Simulation summary

Compound & Space group & System & Method & Remark & Result & lab value \\
\hline
trigonal Mn$_3$Fe$_2$Pt & P3m1 & - & PBEsol & not the ground state; doubtful & E$_{form}$ 0.07 eV/atom & - \\
monoclinic BeCdHgS$_3$ & Cm & - & HSE06 & - & bulk modulus B$_0$ 68 GPa & - \\
tetragonal La$_2$Ni$_4$InSi$_3$ & P-4m2 & - & PBEsol & - & mean atomic volume 16.7 Å3/atom & - \\
monoclinic C$_7$H$_5$As & Pc & - & DD-PBE0 & - & calculated minimum direct energy gap 4.940 eV & - \\
KMg4As3 & R-3m & - & MS2 & - & mean atomic volume 25.0 Å3/atom & - \\
BiOF & R-3m & at 9 GPa & AM05 & - & calculated minimum direct energy gap 3.191 eV & BiOF (P4/nmm) at ambient pressure: band gap = 3.93 eV (powder, diffuse reflectance) \\
trigonal SnPt$_2$S$_3$Se$_3$ & P3m1 & -1.6% biaxial strain in the (0001) plane & r2SCAN+D3(BJ)-ATM & - & hole effective mass (harmonic mean over directions) 0.626 m₀; elastic strain energy 6.539 meV atom⁻¹; average in-plane normal stress (+ tensile, − compressive) -3.061 GPa & - \\
Sr2Mn2CP2 & C2/m & - & PBEsol & - & E$_{form}$ -0.67 eV/atom & - \\